Simulation summary

Task: estimate the DFT (r2SCAN) result for rocksalt InSb (space group Fm-3m).
Answer: cell volume per atom 28 Å³/atom
Experimentally, InSb (F-43m) has a volume of 34.12 Å³/atom (diffraction).

Task: estimate the optB88-vdW result for Cu2O3 (space group Fdd2) (remark: doubtful: it includes the strain energy of another functional's geometry).
Answer: formation energy from the elements -0.7 eV/atom

Task: estimate the SOGGA11 result for SnRh2SiS2 (space group P-1) (superlattice with 4/4 periodicity) (remark: doubtful: it includes the strain energy of another functional's geometry).
Answer: formation energy from the elements -0.6 eV/atom

Task: estimate the PBEsol+DMFT result for GaPdZr (space group P6_3/mmc).
Answer: maximum PM-phase persistent d-shell moment 0.017 Bohr magnetons, largest instantaneous d-electron local moment 0.795 Bohr magnetons and quasiparticle mass renormalisation 1.008

Task: estimate the PBEsol+SOC result for GaNbTa (space group I4mm).
Answer: density of states N(E) averaged over approximately E_F ± 0.4 eV 0.841 states/eV per atom

Task: estimate the MACE-MPA-0 (machine-learned potential) result for TaLaO4 (space group P2/c).
Answer: formation energy from the elements -3.4 eV/atom

Task: estimate the DFT (r2SCAN) result for Ga2In2PN2Sb (space group C2) (superlattice with 1/1 periodicity).
Answer: mean interatomic distance between indium and its 2 nearest neighbouring atoms 2.237 Å and mean interatomic distance between gallium and its 2 nearest neighbouring atoms 1.992 Å

Task: estimate the SevenNet-l3i5 (machine-learned potential) result for Sc4CdMgO2 (space group R-3m) (superlattice with 1/1 periodicity).
Answer: bulk modulus 122 GPa